Computed values

Formula & Space group & Case & Theory & Remark & Result & experimental value \\
\hline
Nb4SSe7 & P3m1 & -1% biaxial strain in the (0001) plane & PBE+D3(BJ) & - & lattice constant a 3.369 Å; lattice constant c 24.44 Å; density 6.612 g/cm³; mean distance to the nearest neighbour 2.562 Å; shortest distance from Nb to its first shell of neighbours 2.461 Å; longest distance from Nb to its first shell of neighbours 2.593 Å & - \\
Co$_2$NiAl$_6$ & P$\bar{3}$m1, no. 164 & on the lattice of Co2NiSi6 & PBE & - & density of states within about 0.2 eV of the Fermi level 0.504 states/eV per atom & - \\
MnSiSb$_2$ & P3m1, no. 156 & +3% biaxial strain in the (0001) plane & PBEsol & - & net magnetic moment 0.91 μB/atom & - \\
SrCaNb$_2$O$_6$ & P4/mmm, no. 123 & - & MACE-MPA-0 (machine-learned potential) & without LO-TO splitting & highest zone-center phonon frequency 620 cm-1 & - \\
ordered W$_{0.5}$Mo$_{0.5}$O$_3$ & P4mm, no. 99 & at 3 GPa & PBE & - & volume 14.1 Å³/atom & - \\
ordered Cd$_{0.25}$Zn$_{0.75}$O & P$\bar{4}$m2, no. 115 & - & GW (G₀W₀@PBEsol) & - & computed smallest direct gap 1.023 eV & Cd0.25Zn0.75O (alloy, P63mc): band gap 2.46 eV (film, near-band-edge luminescence) \\
YAgO$_2$ & P$\bar{6}$m2, no. 187 & started as P-6m2 & WC & doubtful & density of states within about 0.2 eV of the Fermi level 0.119 states/eV per atom & - \\
CsSc$_2$P$_2$ & I4/mmm, no. 139 & - & PBE & - & density of states within about 0.2 eV of the Fermi level 0.648 states/eV per atom & - \\
W3MoO12 & Pmm2 & - & PBEsol & - & formation energy -2.14 eV/atom & - \\
NaBiCl4 & - & sheet & PET-OMat-S (machine-learned potential) & - & lowest optical phonon at the zone centre (negative if imaginary) 40.17 cm⁻¹ & - \\
Ni4N & Pm-3m & - & SCAN & doubtful: it includes the strain energy of another functional's geometry & formation energy 0.12 eV/atom & - \\
tetragonal bismuth(III) oxybromide & P4/nmm, no. 129 & -0.75% uniaxial strain along [100] & optB88-vdW & - & mean electron effective mass 0.36 m_e & - \\
SnGe$_{13}$ & Cm, no. 8 & -2% biaxial strain in the (010) plane & SevenNet-l3i5 (machine-learned potential) & - & energy relative to the unstrained cell 5.810 meV/atom; mean in-plane stress, positive in tension -1.912 GPa & - \\
LiPt$_3$ & Pm$\bar{3}$m, no. 221 & - & MACE-MPA-0 (machine-learned potential) & - & volume 14.4 Å³/atom & - \\
ordered Ge$_{0.9}$Si$_{0.1}$ & R3m, no. 160 & +1.5% shear strain between [1-100] and [0001] & LDA & - & energy relative to the unstrained cell 0.708 meV/atom; shear stress 0.682 GPa & - \\
Pb$_2$MgSe$_2$Te & P$\bar{3}$m1, no. 164 & - & vdW-DF-C09 & - & hole mass (harmonic mean over directions) 0.211 m_e & - \\